First-principles data

Compound  Symmetry  Case  measured  Functional  Remark  Result
hexagonal germania  -  -  volume 13.54 Å³/atom (298 K, diffraction)  HSE06  -  average volume per atom 14.1 Å³ per atom
IrPdSnZn  I-4m2, #119  (100) slab, 6.2 Å film  -  r2SCAN  -  work function 4.54 eV
Pd3Pt2Zn2  C2/m, #12  (100) slab, 8.7 Å film  -  HSE06  -  work function 4.74 eV
HfScZr6  P-6m2, #187  W-for-Zr substitution (site 1 of 2), 1 in 18  -  MS-PBEl  -  electronic DOS in a window of about ±0.4 eV centered on the Fermi energy 0.987 states/eV per atom
Ca3Fe2O9Ru  P-3m1, #164  -  -  r²SCAN+rVV10  -  electronic DOS in a window of about ±0.4 eV centered on the Fermi energy 0.178 states/eV per atom; spin polarization ratio near the Fermi energy -26.96 %; largest on-site spin moment 3.210 μ_B
Al5Rh2  P63/mmc, #194  Zn-for-Al substitution (next to 8 Al and 4 Rh), 1 in 20  -  PBEsol  -  substitutional energy 0.55 eV
B1 yttrium nitride  -  Pd-for-Y substitution, 1 in 16  -  PBEsol  doubtful  M_tot per cell 0.407 μ_B; largest on-site spin moment 0.194 μ_B
BaCu4Pb3Te8  I4mm, #107  -  -  PBEsol  -  electronic DOS in a window of about ±0.4 eV centered on the Fermi energy 0.215 states/eV per atom
Pd5S2  P-1, #2  neutral vacant Pd site (4-fold site), 28-atom cell  -  r2SCAN  -  average outward movement of the atoms coordinating the defect site 0.015 angstrom; largest host-atom relaxation distance 0.222 angstrom
HfMoO4  Cmmm, #65  neutral vacant Mo site, 24-atom cell  -  r2SCAN  doubtful: the average over energy may be far from the value at the Fermi level itself, and can even change the other way  electronic DOS in a window of about ±0.4 eV centered on the Fermi energy 0.139 states/eV per atom; spin polarization ratio near the Fermi energy 65.66 %
AuC2GaTi4  P-6m2, #187  neutral vacant Ti site (site 2 of 2), 32-atom cell, from the pure elements  -  PBEsol  -  defect formation energy 4.70 eV
Al3N2P  Cm, #8  neutral vacant P site (site 1 of 2), 36-atom cell, from the pure elements  -  PBEsol+D3  doubtful: it includes the strain energy of another functional's geometry  defect formation energy 1.82 eV
Cr2Pd9Sb  P4/mmm, #123  neutral Sb antisite on the Pd site (site 1 of 4), 24-atom cell  -  r2SCAN  -  electronic DOS in a window of about ±0.4 eV centered on the Fermi energy 0.870 states/eV per atom; spin polarization ratio near the Fermi energy 41.33 %; largest on-site spin moment 3.522 μ_B
Pb3S2Se  P21/m, #11  -  -  HSE06  -  calculated energy gap 0.82 eV
NiPdSb2Sr  P4/nmm, #129  (100) slab, 6.8 Å film  -  LDA  -  electronic DOS in a window of about ±0.2 eV centered on the Fermi energy 0.811 states/eV per atom
GdTe2Tl  R-3m, #166  (11-20) slab, 8.8 Å film  -  r2SCAN  -  γ_surf 0.49 J m-2
In2GaP3  Pmn21  neutral P-on-In antisite (site 1 of 2), 24-atom cell  -  HSE12  doubtful  calculated largest energy gap near the Fermi level 0.700 eV
Pt5Sn  Cmmm, #65  -  -  PBEsol  -  heat of formation -0.23 eV atom⁻¹
Al2ScSi2  P-3m1, #164  (0001) slab, 12.3 Å film  -  SCAN+rVV10  -  work function 4.21 eV
Cd7S7TeZn  R3m, #160  neutral vacant Cd site (site 6 of 7), 48-atom cell, from the pure elements  -  r2SCAN  -  defect formation energy 4.08 eV
fluorite-type PtSn2  -  Cd-for-Pt substitution, 1 in 8  -  PET-OMat-S (machine-learned potential)  -  substitutional energy 2.04 eV
HfNb2Sb  Cmcm, #63  -  -  MS0  -  heat of formation -0.34 eV atom⁻¹
Cd4S5Zn  R3m, #160  (11-20) slab, 8.1 Å film  -  r2SCAN  -  γ_surf 0.43 J m-2
AgGe2La2Pd  P-6m2, #187  Au-for-Ag substitution, 11.1% Au  -  HSE06  -  electronic DOS in a window of about ±0.4 eV centered on the Fermi energy 0.490 states/eV per atom
PSU  P4/nmm, #129  neutral vacant S site, 24-atom cell  -  PBEsol  -  electronic DOS in a window of about ±0.4 eV centered on the Fermi energy 1.711 states/eV per atom; spin polarization ratio near the Fermi energy 58.22 %; M_tot per cell 16.55 μ_B; largest on-site spin moment 1.781 μ_B
As2CaCu2  P4/nmm, #129  (100) slab, 8.2 Å film  -  HSEsol  -  work function 4.46 eV
InCuGa2O4  C2/m  neutral In vacancy, 32-atom cell  -  PBEsol  -  electronic DOS in a window of about ±0.4 eV centered on the Fermi energy 0.122 states/eV per atom
silicon monoselenide  Cmc21, #36  two-dimensional structure, 3 layers  -  r²SCAN+D4  -  orientationally averaged effective hole mass (harmonic average) 1.054 m_e
CuPd2Zr  Pmmn, #59  -  -  EAM (force field)  -  B_0 157 GPa
Au2ScY2  P4/mbm, #127  neutral vacant Sc site, 30-atom cell  -  HSE06  -  electronic DOS in a window of about ±0.4 eV centered on the Fermi energy 0.822 states/eV per atom
TaW6Mo  P4/mmm  Zr substituting for Ta, 1 in 4  -  r2SCAN  -  substitutional energy 0.72 eV
Ca6NiAs2  P-62m  neutral Ca vacancy (11-fold site), 27-atom cell, from the pure elements  -  r²SCAN+rVV10  -  defect formation energy 0.94 eV